Simulation summary

YMgRh2Ge2 [#164]; r2SCAN+SOC; mean atomic volume 17.4 Å³/atom
Hf2ZrSSe5 [#8]; r2SCAN+D3(BJ); mean atomic volume 24.9 Å³/atom
GaAl2BN4 [#82], at 4 GPa; r2SCAN; mean atomic volume 9.2 Å³/atom
BiSb3S6 [#6]; rVV10; mean atomic volume 26.0 Å³/atom
Cs2GeClBr5 [#107]; AM05; mean atomic volume 33.3 Å³/atom
BAl3N2As2 [Cm]; HSEsol; mean atomic volume 13.7 Å³/atom
Ba2AuInO4 [#123]; LDA; mean atomic volume 17.8 Å³/atom
tetragonal LaOF [P4/nmm]; r2SCAN+D3(BJ); mean atomic volume 16.0 Å³/atom [experiment: volume 16.32 Å³/atom (diffraction)]
YMn2Si2 [#69]; r2SCAN+rVV10; mean atomic volume 15.7 Å³/atom
Mg4GeS5 [I4]; PET-OMAD-S (machine-learned potential); mean atomic volume 17.8 Å³/atom
KScSe2 [P-3m1]; r2SCAN; mean atomic volume 26.4 Å³/atom
Sr2InO3F [#129]; PBEsol; mean atomic volume 15.6 Å³/atom
Mg2Pd2Al [#71]; r2SCAN; mean atomic volume 17.3 Å³/atom
dinickel boride [#140], at 1.5 GPa; PBEsol; mean atomic volume 8.4 Å³/atom [experiment: Ni2B (I4/mcm) at ambient pressure: volume 8.82 Å³/atom (diffraction)]
Ti2Ru3IrAl2 [#119]; r2SCAN+SOC; mean atomic volume 13.9 Å³/atom
alpha′-CoFe, -2% biaxial strain in the (111) plane; PBEsol; mean atomic volume 10.7 Å³/atom [experiment: unstrained CoFe (Pm-3m): volume 11.66 Å³/atom (diffraction)]